Calculated properties

When Ag2SiSeTe2 [Cmc2_1, no. 36] is calculated with GW (G0W0@r2SCAN), the calculated minimum vertical band gap is 1.397 eV.
When K2PtS2 [Cmc2_1, no. 36] (external pressure of 3 GPa) is calculated with vdW-DF3-opt1, the average volume per atom is 22.5 Å^3/atom. In experiments on K2PtS2 (Immm) at ambient pressure, the volume is 23.82 Å³/atom (diffraction).
We ran PBEsol on SrNiSeO6 [P312, no. 149] (remark: without LO-TO splitting) and found that its highest-frequency Γ mode without LO–TO splitting is 699 cm⁻¹.
When Ti2ZnN [C2/m, no. 12] is calculated with HISS, the calculated VBM–CBM gap is 0.00 eV.
We ran PBEsol on BaPdInSn [R3m, no. 160] (remark: without LO-TO splitting) and found that its highest-frequency Γ mode without LO–TO splitting is 160 cm⁻¹.
We ran WC on epsilon-FeSi-type NiSi and found that its electronic DOS in a window of about ±0.2 eV centered on the Fermi energy is 0.336 states/eV per atom.
We ran TM on AgYPd2 [P4/mmm, no. 123] and found that its formation energy from the elements is -0.53 eV per atom.
We ran PBEsol on SrCuH4 [I4/mcm, no. 140] and found that its formation energy from the elements is -0.08 eV per atom.
When Mg2Te3O [P21] is calculated with PBEsol (remark: doubtful), the average high-frequency dielectric constant is 10.43 and the orientationally averaged refractive index in the long-wavelength limit is 3.230.
When Fe3Pt6MnNi2 [C2/m, no. 12] is calculated with PBEsol+DMFT (remark: not the ground state), the calculated VBM–CBM gap is 0.00 eV.
We ran B3PW91 on K2AgSb [Cmcm, no. 63] and found that its average volume per atom is 35.4 Å^3/atom. Experimentally, K2AgSb (C2221) has a volume of 33.97 Å³/atom (diffraction).
We ran PET-OMAD-S (machine-learned potential) on MgHgS2 [P3m1, no. 156] and found that its arithmetic mean of the Voigt and Reuss shear moduli is 14.56 GPa, its E_VRH is 40.25 GPa, its total energy with respect to the P-4m2 structure is -0.29 meV atom⁻¹, its isotropic Poisson ratio (VRH) is 0.383, its longitudinal acoustic velocity (polycrystalline average) is 3.901 km s⁻¹ and its S-wave velocity of the polycrystalline material is 1.702 km s⁻¹.